At the GFN1-xTB (tight binding) level, rock-salt PbSe (Fm-3m) (+0.75% biaxial strain in the (001) plane) shows a mean atomic volume of 26.4 Å³ per atom. In experiments on unstrained PbSe (Fm-3m), the volume is 28.67 Å³/atom (298 K, diffraction). According to LDA, Heusler LuPd2In (Fm-3m) has a mean atomic volume of 17.5 Å³ per atom. According to r2SCAN, hexagonal WC (P-6m2) has a mean atomic volume of 10.4 Å³ per atom. In experiments on it, the volume is 10.38 Å³/atom (300 K, diffraction). At the PBE level, zinc-blende BP (F-43m) (at 12 GPa) shows a mean atomic volume of 11.0 Å³ per atom. Experimentally, BP (F-43m) at ambient pressure has a volume of 11.77 Å³/atom (diffraction). According to GFN1-xTB (tight binding), Si-II has a mean atomic volume of 16.8 Å³ per atom. Experimentally, Si (Fd-3m) has a volume of 20.02 Å³/atom (diffraction). At the PBEsol level, InAl2P3 (Imm2) shows a mean atomic volume of 21.9 Å³ per atom. According to TPSS, half-Heusler LiZnAs (F-43m) (-3% biaxial strain in the (001) plane) has a mean atomic volume of 16.6 Å³ per atom. At the PBEsol level, B1 YSe ((001)-plane biaxial strain: +2%) shows a mean atomic volume of 23.9 Å³ per atom. Experimentally, unstrained YSe (Fm-3m) has a volume of 23.76 Å³/atom (diffraction). According to PET-MAD-S 1.6 (machine-learned potential), ZnO (6 GPa) has a mean atomic volume of 11.4 Å³ per atom. Measurements on ZnO (P63mc) at ambient pressure find a volume of 11.90 Å³/atom (293 K, diffraction). At the LDA level, tetragonal TlInSe2 (I4/mcm) shows a mean atomic volume of 26.4 Å³ per atom. As measured, it has a volume of 27.90 Å³/atom (diffraction). At the LAK level, Ge2Si (I41/amd) shows a mean atomic volume of 22.8 Å³ per atom. At the MEAM (force field) level, hcp Y (P63/mmc) shows a mean atomic volume of 33.2 Å³ per atom. When Y (P63/mmc) is measured, the volume is 33.01 Å³/atom (diffraction). At the PBEsol level, LiIS3 (P63) shows a mean atomic volume of 33.3 Å³ per atom. At the LDA level, LiIrIn2 (Fm-3m) shows a mean atomic volume of 16.2 Å³ per atom. Measurements on LiIrIn2 (Fm-3m) find a volume of 16.88 Å³/atom (diffraction). At the BLYP level, ordered Cd0.5Zn0.5S (P-4m2) shows a mean atomic volume of 24.5 Å³ per atom. According to PBEsol, CsCl-type CsI has a mean atomic volume of 45.7 Å³ per atom. Experiment gives it a volume of 47.62 Å³/atom (diffraction). According to PBEsol, ordered Zn0.5Cd0.5Se0.5Te0.5 (Pmm2) has a mean atomic volume of 28.0 Å³ per atom. According to PBEsol, OsO2 (P42/mnm) (5 GPa) has a mean atomic volume of 10.4 Å³ per atom. In the lab, OsO2 (P42/mnm) at ambient pressure shows a volume of 10.75 Å³/atom (diffraction). At the PET-OMat-S (machine-learned potential) level, SrMgGe (P-6m2) shows a mean atomic volume of 28.5 Å³ per atom. According to r2SCAN, B2 RuTi (Pm-3m) has a mean atomic volume of 14.5 Å³ per atom. Measurements on it find a volume of 14.42 Å³/atom (diffraction). At the GFN1-xTB (tight binding) level, ordered In0.5Al0.5P (R-3m) (remark: doubtful: it relaxed to a cell whose proportions differ from the given one's by over 8%) shows a mean atomic volume of 18.6 Å³ per atom. According to CHGNet 0.3.0 (machine-learned potential), rock-salt ZrC has a mean atomic volume of 13.2 Å³ per atom. In the lab, it shows a volume of 12.98 Å³/atom (298 K, diffraction). At the CHGNet 0.3.0 (machine-learned potential) level, wurtzite ZnSe shows a mean atomic volume of 23.7 Å³ per atom. Experiment gives ZnSe (P63mc) a volume of 22.39 Å³/atom (diffraction). According to optB88-vdW, ordered Ga0.5Al0.5P (P-4m2) has a mean atomic volume of 21.0 Å³ per atom.